Simulation summary

Bi2MgO6 (P-31m, No. 162) | MACE-MPA-0 (machine-learned potential) | bulk elastic modulus 100 GPa
Cr2TaHfC4 (R-3m, No. 166) | r2SCAN meta-GGA (remark: doubtful) | average volume per atom 10.5 Å^3/atom
YSbO4 (I41/amd, No. 141) | MACE-MPA-0 (machine-learned potential) | softest optical mode frequency at q = 0 (negative if unstable) 67.37 cm⁻¹
AlTaN (P4/nmm, No. 129) | r2SCAN meta-GGA | average volume per atom 13.1 Å^3/atom
ordered Cd2Mg0.5Hg0.5BeTe4 (Imm2, No. 44), +2.4% shear strain between [001] and [010] | HSE06 hybrid DFT | ⟨dNN⟩ 2.635 angstrom | minimum first-shell coordination distance d_min of Te 2.474 angstrom | longest Te bond length in the first coordination shell 2.876 angstrom
TiZnCu2Te4 (Aem2, No. 39) | vdW-DF2 | total magnetic moment per atom 0.02 μ_B/atom
ordered AsSbSe1.5Te1.5 (Pm, No. 6) | SG4 | average volume per atom 25.5 Å^3/atom
TaTiW2Mo2 (I4/mmm) | vdW-DF-cx (remark: doubtful: it includes the strain energy of another functional's geometry) | E_form -0.14 eV per atom
Ni9Y2Mg (R3m, No. 160), -0.75% biaxial strain in the (10-10) plane | HSE06 hybrid DFT | total magnetic moment per atom 0.27 μ_B/atom
orthorhombic HgO, -0.8% uniaxial strain along [010] | HSE06+D3(BJ) | theoretical band gap 2.19 eV; vs observed: unstrained HgO (montroydite, Pnma): band gap = 1.9 eV
ordered In0.6Al0.4Sb (R3m, No. 160) | r2SCAN meta-GGA | theoretical band gap 0.65 eV
SnNaAs (R-3m, No. 166) | HSE06 hybrid DFT | theoretical minimum direct band gap 0.588 eV; vs observed: SnNaAs (P63mc): smallest direct gap = 0.76 eV (powder, diffuse reflectance)
Sn3AuNi3 (Cm, No. 8) | DFT-LDA | electronic density of states near the Fermi level (within about 0.2 eV) 0.483 states/eV per atom
AuNiRh2Mg4 (R-3m, No. 166) | SevenNet-0 (machine-learned potential) | isotropic shear modulus μ (Hill approximation) 27.31 GPa | Young's modulus E in the Hill approximation 75.52 GPa | elastic tensor component C11 165.2 GPa | elastic tensor component C12 87.29 GPa | elastic tensor component C13 71.84 GPa | elastic tensor component C33 173.6 GPa
BaSi7P10 (P1, No. 1), +1.6% biaxial strain in the (001) plane | SCAN (remark: doubtful) | conduction-band effective mass 0.36 m₀
In2O6BrCl (R3m) | DFT (PBEsol) | average volume per atom 17.4 Å^3/atom
Al3VZr2 (R-3m, No. 166), spins alternating (0001) planes | r2SCAN meta-GGA | electronic density of states near the Fermi level (within about 0.4 eV) 0.482 states/eV per atom | largest local spin magnetic moment μ_spin 2.100 μB
TaNb2S3Se3 (Cm) | r²SCAN+D3(BJ) | theoretical band gap 0.00 eV
MgZrHg (P4/nmm) | BEEF-vdW | bulk elastic modulus 61 GPa
ordered Mg0.6Hg0.2Zn0.2S (R3m, No. 160), on the lattice of Cd3HgZnS5 | DFT-LDA | theoretical band gap 1.05 eV
Cu2CeCd (P63/mmc, No. 194) | MACE-MPA-0 (machine-learned potential) | softest optical mode frequency at q = 0 (negative if unstable) 60.35 cm⁻¹
ZnCuPt2 (I4/mmm, No. 139) | PET-OMAD-S (machine-learned potential) | elastic tensor component C44 90.62 GPa | isotropic Poisson ratio (VRH) 0.355 | isotropic aggregate VP 4.188 km s⁻¹ | S-wave velocity of the polycrystalline material 1.986 km s⁻¹ | elastic Debye temperature θD 279.0 K
CrPdS4 (P2/m, No. 10) | HLE17 | theoretical band gap 0.00 eV
ordered SnSe0.75Te0.25, two-dimensional crystal, +0.75% biaxial strain in its plane | DFT (PBEsol) | conduction-band effective mass 0.10 m₀
MnCrW2 (Fm-3m, No. 225), on the lattice of Nb2CrMn | WC | electronic density of states near the Fermi level (within about 0.2 eV) 0.920 states/eV per atom | mean Fermi velocity ⟨vF⟩ 2.991 10⁵ m/s | largest local spin magnetic moment μ_spin 0.000 μB
C9H4Cl3IO (P-1, No. 2), at 3 GPa | N12 | conduction-band effective mass 2.08 m₀
CdInZr4C2 (P-6m2, No. 187) | LAK (remark: doubtful: it includes the strain energy of another functional's geometry) | E_form -0.69 eV per atom
FeMoV6 (Pm-3, No. 200) | MACE-MPA-0 (machine-learned potential) (remark: without LO-TO splitting) | highest-frequency Γ mode without LO–TO splitting 255 cm⁻¹
M-NbYO4 | r2SCAN meta-GGA (remark: doubtful) | conduction-band effective mass 1.62 m₀
In3Se2S (P3m1, No. 156), at 3 GPa | PET-OMat-S+D3(BJ) (machine-learned potential) | average volume per atom 26.0 Å^3/atom
calcite-type InBO3 (R-3c) | r2SCAN meta-GGA | hole effective mass mh* harmonically averaged over directions 1.566 m₀
InPd (Pm-3m, No. 221) | HSE06 hybrid DFT | average volume per atom 17.5 Å^3/atom